Calculated properties

[HSE06] PbBrI [Pnma], strontium substituting for lead, site fraction 1/8: calculated largest energy gap near the Fermi level = 3.577 eV, calculated energy gap between occupied and unoccupied states = 3.577 eV
[MS-PBEl] YSc2Pd4In [R-3m], neutral Y-on-In antisite, 32-atom cell, from the pure elements: defect formation energy = 0.11 eV
[HSE06] Rb2NaRhCl6 [P-3m1], (10-10) facet, film thickness 18.0 Å: calculated band gap = 3.62 eV
[r²SCAN+rVV10] LaPd2GaGe [P4/nmm], (100) facet, film thickness 8.6 Å: surface energy γ = 1.43 J m-2
[PET-OMat-S (machine-learned potential)] Ni2AsPO8 [Imm2] (remark: doubtful: the cell and its end members may not have kept one structure): mixing energy relative to NiAsO4 and NiPO4 in the I41md structure = 6.928 meV atom⁻¹
[HSE06] ZrP2O7 [Pnnm], (001) surface, 8.2 Å film: valence band maximum below the vacuum level = 8.41 eV
[TM] Mg6RhAg [I4/mmm], (100) facet, film thickness 11.4 Å: electronic density of states near the Fermi level (within about 0.2 eV) = 0.438 states/eV per atom
[HSE06] nickel disilicide, film with its surfaces parallel to the (311) planes, thickness ≈ 15 Å, Ge substituted for the outermost Si: calculated band gap = 0.00 eV
[r2SCAN] TaCoAl2 [P4/mmm], (110) facet, film thickness 8.0 Å: net magnetization = 0.20 μ_B/atom
[r2SCAN] Pb2O3 [P21/c]: cell volume per atom = 15.6 Å³ per atom; vs observed: volume = 15.28 Å³/atom (diffraction)
[PBEsol] Sr3Si2As4 [C2/c]: formation energy from the elements = -0.83 eV atom⁻¹
[r2SCAN] L12 Cu3Zn: electronic density of states near the Fermi level (within about 0.4 eV) = 0.270 states/eV per atom
[r2SCAN] MgTaGe [P4/nmm], (001) facet, film thickness 14.0 Å: electronic density of states near the Fermi level (within about 0.2 eV) = 0.540 states/eV per atom
[PBEsol+SOC] KUF6 [R-3]: maximum spin magnetic moment on a single atom = 0.840 μ_B, maximum absolute local orbital moment = 0.967 μ_B
[r2SCAN] Ca2Ni2Zn [Immm], (100) facet, film thickness 4.1 Å: electronic density of states near the Fermi level (within about 0.2 eV) = 0.530 states/eV per atom
[r2SCAN] CaMnF6 [P312], lanthanum substituting for calcium, site fraction 1/6: energy of substitution = -1.48 eV
[HSE06] CsC2N2I3 [Pmmn]: calculated largest energy gap near the Fermi level = 4.339 eV, calculated energy gap between occupied and unoccupied states = 4.339 eV
[HSE06] dihafnium selenide [P63/mmc], (0001) facet, film thickness 12.2 Å: calculated band gap = 0.00 eV
[PBEsol] Sc2CrC2 [C2/m], (001) facet, film thickness 11.0 Å: surface energy γ = 2.23 J m-2
[PBEsol] CaMg2Pd9 [P4/mmm], neutral missing palladium atom (site 1 of 4), 24-atom cell, chemical potentials of the pure elements: defect formation energy = 1.05 eV
[r2SCAN] FrK2CrO4 [I-42m], (100) facet, film thickness 9.6 Å: nearest-neighbor distance averaged over all atoms = 2.084 Å, vertical distance between the film's topmost and bottommost nuclei = 8.155 Å, min. internuclear distance = 1.671 Å
[LDA+U] LiCrSe2 [P-3m1], (10-10) facet, film thickness 9.5 Å: valence band maximum below the vacuum level = 5.77 eV
[optB88-vdW] YNb2Al4 [I4/mmm], neutral yttrium on the aluminum site, supercell size: 28 atoms (remark: doubtful: the average over energy may be far from the value at the Fermi level itself, and can even change the other way): electronic density of states near the Fermi level (within about 0.4 eV) = 0.601 states/eV per atom
[PET-OMat-S (machine-learned potential)] Ta2MoVS8 [Pmm2], neutral hydrogen in an interstitial position, 24-atom cell, chemical potentials of the pure elements (remark: doubtful: it includes the strain energy of another functional's geometry): defect formation energy = -0.10 eV
[r2SCAN] Pt5SSe4Te5 [P3m1], neutral Te vacancy (site 4 of 5), 45-atom cell, from the pure elements (remark: doubtful: it includes the strain energy of another functional's geometry): defect formation energy = 1.08 eV
[MS1] HfCrSi [Pnma], Y substituting for Hf, 1 in 8: electronic density of states near the Fermi level (within about 0.4 eV) = 0.449 states/eV per atom
[r2SCAN] SrAl2P2 [P63/mmc], neutral aluminum self-interstitial, 40-atom cell, chemical potentials of the pure elements (remark: doubtful): defect formation energy = 2.13 eV
[DD-r²SCANH] Zn6SeTe5 [Cm]: calculated largest energy gap near the Fermi level = 2.217 eV, calculated energy gap between occupied and unoccupied states = 2.217 eV
[MS1] NbW [P4/nmm], (110) facet, film thickness 11.2 Å: work function Φ = 3.81 eV
[r2SCAN] IrCo5Ni [I4mm]: electronic density of states near the Fermi level (within about 0.4 eV) = 0.927 states/eV per atom, near-EF spin polarization = -53.23 %, maximum spin magnetic moment on a single atom = 2.003 μ_B
[HSE06] Sc2PBi [R3m], neutral bismuth self-interstitial, supercell size: 28 atoms: electronic density of states near the Fermi level (within about 0.4 eV) = 0.384 states/eV per atom
[r2SCAN] AgAuC2N2S2 [Cc]: cell volume per atom = 18.9 Å³ per atom